Computed values

According to HSE06 hybrid DFT, Cu5Zn4Sn (P4/mmm) has a V/N of 14.1 Å^3/atom.
At the DFT-LDA level, YScAlInN4 (Cm) shows a V/N of 11.4 Å^3/atom.
At the rev-vdW-DF2 level, W3Se2S3Te (Cm) shows a V/N of 20.2 Å^3/atom.
According to r2SCAN meta-GGA, vanadium boride (VB$_3$) (C2/m, no. 12) has a V/N of 7.7 Å^3/atom.
When As2Te3 (C2/m) is measured, the volume is 28.35 Å³/atom (300 K, diffraction). According to PET-MAD-S 1.6+D3(BJ) (machine-learned potential), β-As$_2$Te$_3$ has a V/N of 28.3 Å^3/atom.
According to r2SCAN meta-GGA, Zr3W2 (Fmmm) has a V/N of 19.8 Å^3/atom.
At the DFT (PBEsol) level, Zn$_3$CaPS$_2$Cl (Immm, no. 71) shows a V/N of 18.5 Å^3/atom.
According to DFT (PBEsol), CdPb$_3$SSe$_3$ (P4mm, no. 99) has a V/N of 26.4 Å^3/atom.
Experimentally, NbYO4 (C2/c) has a volume of 12.36 Å³/atom (diffraction). At the vdW-DF-cx level, fergusonite NbYO$_4$ shows a V/N of 12.2 Å^3/atom.
According to HSE06 hybrid DFT, Zn$_2$Cu$_4$Ge$_2$S$_4$Te$_3$Se (P1, no. 1) has a V/N of 22.2 Å^3/atom.
At the HSE12s level, Pt2ZnAu (C2/c) shows a V/N of 15.4 Å^3/atom.
Measurements on Co3Mo (P63/mmc) find a volume of 11.69 Å³/atom (diffraction). According to EAM (force field), D019 Co$_3$Mo has a V/N of 12.2 Å^3/atom.